Calculated properties

[PW91] Ca3GeAs (Pm-3m): bulk modulus = 33 GPa
[r2SCAN meta-GGA] Y2C (R-3m), +1.5% biaxial strain in the (0001) plane: volume = 23.7 Å³ per atom; vs experiment: unstrained Y2C (R-3m): volume 22.71 Å³/atom (diffraction)
[PET-OMAD-S (machine-learned potential)] B20 CoSi (P2_13): shear modulus (Hill average) = 120.0 GPa, Young's modulus (Hill average) = 305.9 GPa, elastic constant C11 = 380.4 GPa, elastic constant C12 = 148.9 GPa, elastic constant C44 = 122.9 GPa, Poisson's ratio (Hill average) = 0.275; vs experiment: C11 354.3 GPa (single crystal, 6.5 K, sound velocities), C12 133.2 GPa (single crystal, 6.5 K, sound velocities), C44 118.5 GPa (single crystal, 6.5 K, sound velocities)
[DFT (PBEsol)] Sb2GaP2As (I-4m2): lowest optical phonon at the zone centre (negative if imaginary) = -27.78 cm⁻¹
[rigid-ion Morse (force field)] α-LiAlO2 (R-3m), +2.25% shear strain between [0001] and [1-100]: energy relative to the unstrained cell = 0.994 meV/atom, shear stress = 1.805 GPa
[MACE-MPA-0 (machine-learned potential)] CsCl-type YZn, +3% uniaxial strain along [001] (remark: without LO-TO splitting): highest zone-center phonon = 129 cm⁻¹
[SevenNet-0 (machine-learned potential)] AlZrC2 (R-3m) (remark: without LO-TO splitting): highest zone-center phonon = 756 cm⁻¹
[DFT (PBEsol)] MgGeN2 (P3m1): volume = 12.0 Å³ per atom
[PET-OMAD-S (machine-learned potential)] beta-HgS: shear modulus (Hill average) = 13.85 GPa, Young's modulus (Hill average) = 38.50 GPa, elastic constant C11 = 67.40 GPa, elastic constant C12 = 53.93 GPa, elastic constant C44 = 22.34 GPa, highest zone-centre vibration of the computed cell = 269.6 cm⁻¹; vs experiment: C11 81.3 GPa (β, 300 K), C12 62.2 GPa (cubic), C44 26.4 GPa (β, 300 K)
[DFT (PBEsol)] K4I3Cl (Pm-3m) (remark: doubtful: the cell and its end members may not have kept one structure): energy of mixing from KCl and KI in the Fm-3m structure = 33.56 meV/atom
[r2SCAN meta-GGA] ordered Si0.5Sn0.5 (P6_3mc), +1.5% biaxial strain in the (0001) plane: lattice constant a = 4.302 Å, lattice constant c = 6.956 Å, density = 4.374 g/cm³, mean distance to the nearest neighbour = 2.621 Å, shortest distance from Si to its first shell of neighbours = 2.621 Å, longest distance from Si to its first shell of neighbours = 2.627 Å
[PET-OMAD-S (machine-learned potential)] ordered Cs0.5Rb0.5I (P4/mmm): volume = 52.4 Å³ per atom